First-principles data

Cu4Cl3Br (space group P3m1), -1.2% uniaxial strain along [1-100] by PET-MAD-S 1.6 (machine-learned potential) → volume per atom 19.9 Å³/atom
fluorite-type SiO2 (space group Fm-3m) by PET-MAD-S 1.6 (machine-learned potential) → volume per atom 7.8 Å³/atom [experiment: SiO2 (P3121): volume 12.62 Å³/atom (diffraction)]
C₃Pb₂Si₃Sn₂ (space group #160) by DFT-LDA → volume per atom 17.7 Å³/atom
Fe₃Mn (space group #10) by MEAM (force field) → volume per atom 11.9 Å³/atom
MgO₄Zn₃ (space group #156), +2.4% (112̄0) biaxial strain by rigid-ion Morse (force field) → volume per atom 12.0 Å³/atom
Ba₂O₆RuTa (space group #225) by PET-OMat-S (machine-learned potential) → volume per atom 13.7 Å³/atom
Ag₃Sb (space group #187), -1% (0001) biaxial strain by AM05 → volume per atom 19.0 Å³/atom [experiment: unstrained Ag3Sb (Pmm2): volume 18.93 Å³/atom (diffraction)]
In2GaN3 (space group P3m1) by PET-OMat-S (machine-learned potential) → volume per atom 14.6 Å³/atom
GaSc2B3Sb6 (space group P3m1) by PET-MAD-S 1.6 (machine-learned potential) → volume per atom 23.5 Å³/atom
In3GaN3As (space group P3m1), +2% biaxial strain in the (11-20) plane by GFN1-xTB (tight binding) → volume per atom 18.2 Å³/atom
MoO₅W (space group #51) by PET-OMat-S (machine-learned potential) → volume per atom 12.6 Å³/atom
Ni3Ag2CuSn2 (space group Pm) by r²SCAN → volume per atom 14.7 Å³/atom